{"formula": "rhombohedral Ta-Cu compound TaCu", "sg": "R-3m", "case": "+1.5% biaxial strain in the (0001) plane", "xc": "DFT (PBE)", "density of states within about 0.2 eV of the Fermi energy [states/eV per atom]": 0.749, "average band velocity magnitude at E_F [10⁵ m/s]": 5.273}
{"formula": "orthorhombic zirconium platinum silicide ZrPtSi2", "sg": "Pmn21", "xc": "DFT (PBEsol)", "mass per unit volume [g/cc]": 9.190, "avg. NN distance r_NN [angstrom]": 2.572, "length of lattice vector a [angstrom]": 4.067, "unit-cell edge length b [angstrom]": 5.749, "c lattice constant [angstrom]": 5.293, "average Zr-site bond length (16 nearest neighbors) [angstrom]": 3.089}
{"formula": "rhombohedral CdO6Si2Zn", "sg": "R3", "case": "+2% uniaxial strain along [1-100]", "xc": "DFT (PBEsol)", "calculated lowest direct band-gap energy E_dir [eV]": 3.069}
{"formula": "rhombohedral As5Ga3In4P2", "sg": "R3m", "case": "+2.4% biaxial strain in the (0001) plane, other dimensions held", "xc": "DFT (PBE)", "strain-induced change in total energy [meV per atom]": 11.37, "direction-averaged in-plane stress σ_ip (positive for tension) [GPa]": 2.805}
{"formula": "orthorhombic potassium iron zirconium oxide KFeZr2O6", "sg": "Amm2", "xc": "DFT (PBE)", "remark": "not the ground state; doubtful: it includes the strain energy of another functional's geometry", "ΔH_f [eV per atom]": -2.40}
{"formula": "L12 Fe3Ga", "case": "+3% uniaxial strain along [001]", "xc": "DFT (PBE)", "net magnetic moment μ [μB per atom]": 1.75}
{"formula": "tetragonal barium strontium hafnium oxide BaSrHf2O6", "sg": "I-42m", "xc": "HSE06@PBE", "calculated band gap [eV]": 5.62}
{"formula": "tetragonal magnesium zinc oxide MgZn4O5", "sg": "I-4m2", "case": "at 7.5 GPa", "xc": "SCAN", "directionally averaged hole effective mass (harmonic mean) [m_0]": 0.788}
{"formula": "trigonal SeSnTe3W", "sg": "P3m1", "xc": "PBE+D3(BJ)", "mass per unit volume [g/cc]": 8.343, "avg. NN distance r_NN [angstrom]": 2.929, "length of lattice vector a [angstrom]": 3.386, "c lattice constant [angstrom]": 15.32, "average Sn-site bond length (6 nearest neighbors) [angstrom]": 3.257}
{"formula": "LiPN2", "sg": "I-42d", "xc": "DFT (PBE)", "electron band mass [m_0]": 0.46}
{"formula": "Os", "sg": "P63/mmc", "xc": "DFT (PBEsol)", "average volume per atom [Å^3/atom]": 13.8, "experiment": "volume 13.98 Å³/atom (diffraction)"}
{"formula": "orthorhombic Re-Fe-Ni compound Re3Fe3Ni2", "sg": "Amm2", "xc": "DFT (PBEsol)", "ΔH_f [eV per atom]": 0.01}